Within HSE06 hybrid DFT, Sn₂SrCs₂Se₂S₂ (C2/m) is found to have a ΔEf of -1.18 eV/atom. HgRb₂GeSe₄ (I4̄2m) (-0.5% isotropic strain within the (100) plane) was studied in PET-OMat-S (machine-learned potential), where its cell volume per atom equals 31.5 Å^3/atom. Ca₃Ag₂ intermetallic (Immm) was studied in HSE06 hybrid DFT, where its cell volume per atom equals 30.4 Å^3/atom. Within HSE06 hybrid DFT, CdCu₂GeTe₄ (I4̄2m) (same cell size and shape as Cu₂ZnGeTe₄) is found to have a calculated Eg (direct) of 0.871 eV. titanium(IV) sulfide (R3̄m) (same cell size and shape as HfS₂) was studied in mTASK, where its calculated band gap equals 1.08 eV. Experimentally, TiS2 (P-3m1) has a band gap of 0.3 eV (give or take 0.1, an indirect gap, at an unstated temperature, by angle-resolved photoemission, on a nearly stoichiometric sample). Within DFT (PBEsol), cadmium tin phosphide chalcopyrite ([001]–[100] shear strain: +2.25%) is found to have a calculated Eg (direct) of 0.308 eV. In experiments on unstrained CdSnP2 (chalcopyrite, I-42d), the band gap is 1.17 eV (direct, lowest interband transition A). Ti₃Nb₂Pd intermetallic (P4/mmm) was studied in r2SCAN meta-GGA, where its ρ0λ along c equals 21.53 10⁻¹⁶ Ω m². cesium rubidium calcium arsenide (CsRbCa₂As₂) (P4mm) was studied in r2SCAN meta-GGA, where its lowest zone-center optical phonon frequency (negative if imaginary) equals 46.31 cm-1, its Tr(κL)/3 at 300 K equals 1.468 W/m·K, its κ_lat ⊥ c at 300 K equals 1.883 W/m·K, its c-axis lattice thermal conductivity at 300 K equals 0.639 W/m·K and its average κL at 300 K (isotopically pure) equals 1.488 W/m·K. FeB2 (Pmmn) was studied in r2SCAN meta-GGA, where its cell volume per atom equals 7.6 Å^3/atom. In the lab, FeB2 (P6/mmm) shows a volume of 8.12 Å³/atom (diffraction). Mg₄SeTe₃ (I4̄2m) (+1.6% isotropic strain within the (001) plane) was studied in G0W0+BSE, where its real part of the complex refractive index at 589 nm with excitonic effects equals 2.481. Within WC, WO2 (Fm-3m) is found to have a cell volume per atom of 9.8 Å^3/atom. When WO2 (P21/c) is measured, the volume is 11.09 Å³/atom (diffraction). Within r2SCAN+SOC, WRu₃ intermetallic (P6₃/mmc) is found to have a cell volume per atom of 14.1 Å^3/atom. Within DFT-LDA, InAl₃P₃As (Pmm2) is found to have a calculated Eg (direct) of 1.490 eV. Within HSE06 hybrid DFT, Ir2Cu2Ag (C2/m) (remark: without LO-TO splitting) is found to have a highest phonon wavenumber at q = 0 (without LO–TO splitting) of 218 cm-1. Within DFT (PBEsol), scandium tantalum carbide (Sc₂TaC₂) (C2/c) is found to have a density of states within about 0.2 eV of the Fermi energy of 0.422 states/eV per atom, a GH of 112.3 GPa, a Young's modulus (Voigt–Reuss–Hill average) of 269.6 GPa, a ν (Hill average) of 0.201, an isotropic aggregate VP of 6.594 km s⁻¹ and an isotropic aggregate VS of 4.034 km s⁻¹. Pd₄AuIn intermetallic (C2/m) was studied in r2SCAN meta-GGA (remark: without LO-TO splitting), where its highest phonon wavenumber at q = 0 (without LO–TO splitting) equals 193 cm-1. zinc nickel oxide (ZnNiO₂) (Pmmm) was studied in rigid-ion Morse (force field), where its bulk modulus B0 equals 192 GPa. Within PBEsol+D3(BJ), gallium(II) sulfide (R3̄m) is found to have a ΔEf of -0.73 eV/atom. In experiments on GaS (P63/mmc), the formation enthalpy is -209.2 kJ/mol (298 K). Within HSE06 hybrid DFT, BaLa2InN (P4/mmm) is found to have a C33 of 102.1 GPa, a C44 of 31.54 GPa, a ν (Hill average) of 0.239, an isotropic aggregate VP of 4.055 km s⁻¹, an isotropic aggregate VS of 2.375 km s⁻¹ and a θD from elastic constants of 254.2 K. Within r2SCAN meta-GGA, Ti2ZnAl (I4/mmm) is found to have a density of states within about 0.2 eV of the Fermi energy of 0.885 states/eV per atom, an average electron speed at the Fermi level of 3.354 10⁵ m/s, an orientationally averaged unscreened plasma frequency of 4.317 eV, an in-plane Drude plasma frequency of 4.647 eV, an intraband plasma frequency ωp (E ∥ c) of 3.567 eV and a ⟨ρλ⟩ (orientational average) of 9.809 10⁻¹⁶ Ω m². Within HLE16, Zn₂CdMg₂PbSe₆ (Cm) is found to have a conduction-band effective mass of 0.39 m₀. strontium calcium oxide (Sr₂CaO₃) (P3̄m1) (+1% isotropic strain within the (0001) plane) was studied in DFT (PBEsol), where its lowest zone-center optical phonon frequency (negative if imaginary) equals 97.72 cm-1, its Tr(κL)/3 at 300 K equals 6.032 W/m·K, its κ_lat ⊥ c at 300 K equals 6.053 W/m·K, its c-axis lattice thermal conductivity at 300 K equals 5.990 W/m·K and its average κL at 300 K (isotopically pure) equals 6.050 W/m·K. hexagonal SnNi₃ was studied in revTPSS, where its cell volume per atom equals 12.4 Å^3/atom. Experimentally, it has a volume of 12.89 Å³/atom (diffraction). Within DFT (PBEsol), Pt₂TiSe₄Te₂ (P3̄m1) (uniaxially strained by -1% along [112̄0]) is found to have a total magnetic moment per atom of 0.00 μ_B/atom. Within mBEEF, SnHfS₂Te₂ (P3m1) (remark: doubtful: it includes the strain energy of another functional's geometry) is found to have a ΔEf of -0.71 eV/atom. Sc3AgGa2 (P4/mmm) was studied in HSE06 hybrid DFT (remark: without LO-TO splitting), where its highest phonon wavenumber at q = 0 (without LO–TO splitting) equals 224 cm-1. KLiTe (P4/nmm) was studied in DFT-LDA, where its cell volume per atom equals 27.4 Å^3/atom. Experimentally, it has a volume of 30.12 Å³/atom (diffraction). ScPdCu₃Ni intermetallic (R3m) was studied in DFT (PBEsol), where its ΔEf equals -0.38 eV/atom. Within HSE06 hybrid DFT, cadmium aluminum telluride (CdAl₂Te₄) (P4̄2m) (same cell size and shape as ZnAl₂Te₄) is found to have a calculated Eg (direct) of 2.249 eV. PtSe2 (R-3m) was studied in rev-vdW-DF2 (remark: without LO-TO splitting), where its highest phonon wavenumber at q = 0 (without LO–TO splitting) equals 224 cm-1. Within DFT (PBEsol), magnesium lanthanum niobium oxide (Mg₂LaNbO₆) (R3) is found to have a lowest zone-center optical phonon frequency (negative if imaginary) of 112.7 cm-1, an average ε∞ of 4.568, a mean long-wavelength refractive index of 2.137 and a refractive index difference ne − no of -0.090. Within DFT-LDA, AgCu₃ intermetallic (Pmmm) is found to have a density of states within about 0.2 eV of the Fermi energy of 0.295 states/eV per atom.